With PET-OMat-S (machine-learned potential), we obtain for the point defect V_N^{0} (site 1 of 4) in ordered In0.25Ga0.75N (space group P3m1) (32-atom cell, from the pure elements) a ΔEf of 0.75 eV.

In the lab, SnRb2Cl6 (Fm-3m) shows a volume of 28.94 Å³/atom (diffraction). Calculations on vacancy-ordered double perovskite SnRb2Cl6 with MACE-MPA-0 (machine-learned potential) yield a cell volume per atom of 31.5 Å³ per atom.

With DFT (PBE), we obtain for a (11-20) slab of NbHfCN (space group P-6m2) (5.6 Å film) an electronic DOS in a window of about ±0.2 eV centered on the Fermi energy of 0.363 states/eV per atom.

In experiments on Cu (Fm-3m), a = 3.61 Å (cubic). Calculations on Cu (space group Fm-3m) with DFT (r2SCAN) yield a lattice parameter a of 3.579 Å.

Calculations on ScGa2AlO6 (space group R3) with DFT (PBE) yield a calculated max. energy gap near EF of 3.880 eV and a calculated energy gap between occupied and unoccupied states of 3.880 eV.

Measurements on In4Te3 (Pnnm) find a volume of 31.62 Å³/atom (diffraction). With DFT (PBEsol), we obtain for In4Te3 (space group R-3m) a cell volume per atom of 29.5 Å³ per atom.

Experiment gives GaSe (P-6m2) an ionisation energy of 5.4 eV (ultraviolet photoemission in ultrahigh vacuum). With PBE+D3(BJ), we obtain for an isolated sheet of GaSe (space group P-6m2) (3 layers) an ionization potential (IP) of 5.31 eV.

Calculations on a (010) slab of NiPtSi2 (space group Pmc21) (17.3 Å film) with DFT (PBEsol) yield a work function of 4.77 eV.

With DFT (PBEsol), we obtain for the (001) surface of pyrite-type PtP2 (space group Pa-3) (5.7 Å film) a surface energy of 1.41 J m⁻².

Calculations on ZnMg5S6 (space group P31m) with PET-OMat-S (machine-learned potential) yield a cell volume per atom of 22.6 Å³ per atom.

With optB88-vdW, we obtain for Sn substituting for Si (next to 1 Co and 3 Ni) in CoNi3Si8 (space group Pmmm) (1 in 16) (remark: doubtful: it includes the strain energy of another functional's geometry) an energy of substitution of 1.16 eV.

Calculations on a (110) slab of NiPtMn2 (space group Pmmm) (6.2 Å film) with DFT (LDA) (remark: doubtful) yield a work function of 5.58 eV.

With HSE06@PBE, we obtain for an isolated sheet of HfSSe (space group P3m1) (1 layer) a calculated bandgap of 1.54 eV.

With DFT (PBEsol), we obtain for Si substituting for Ga in GaAl3N4 (space group P3m1) (1 in 4) an energy of substitution of 0.78 eV.

With DFT (LDA), we obtain for a sheet of MnBi2Se2Te2 (space group R-3m) (2 layers) a calculated bandgap of 0.18 eV.

With DFT (PBE), we obtain for Nb3Ga2AlN8 (space group Pm) (remark: doubtful: it includes the strain energy of another functional's geometry) a ΔH_mix relative to Ga3Nb3N8 (P-6) and Al3Nb3N8 (P-6) of 0.412 meV/atom.

Calculations on a neutral Hf vacancy in a sheet of HfTiTe4 (36-atom cell, from the pure elements) with DFT (PBEsol) (remark: doubtful) yield a ΔEf of 4.12 eV.

With DFT (r2SCAN), we obtain for the (100) surface of CdHgZnTe3 (space group Imm2) (6.7 Å film) a surface energy of 0.26 J m⁻².

With DFT (PBEsol), we obtain for a (110) slab of rock-salt CsCl (12.2 Å film) a surface energy of 0.20 J m⁻².

Calculations on Ga6As5Bi (space group Cm) with DFT (PBEsol) yield a calculated energy gap between occupied and unoccupied states of 0.000 eV.

In the lab, BAs (F-43m) shows a volume of 13.63 Å³/atom (diffraction). With RPBE, we obtain for cubic BAs (space group F-43m) a cell volume per atom of 14.2 Å³ per atom.

Calculations on an isolated sheet of ordered In0.75Ga0.25Te (space group Pm) (1 layer) with DFT (LDA) (remark: doubtful) yield an ionization potential (IP) of 5.49 eV.

Experiment gives SnS2 (P-3m1) a formation enthalpy of -167 kJ/mol (298 K). With PET-MAD-S 1.6 (machine-learned potential), we obtain for 2H-SnS2 (space group P-3m1) (remark: doubtful: it includes the strain energy of another functional's geometry) a formation energy per atom of -0.51 eV per atom.

Calculations on the point defect Cd_Ca^{0} in CdCaF4 (space group R-3m) (24-atom cell, from the pure elements) with PBE+D3(BJ) (remark: doubtful: it includes the strain energy of another functional's geometry) yield a ΔEf of 5.38 eV.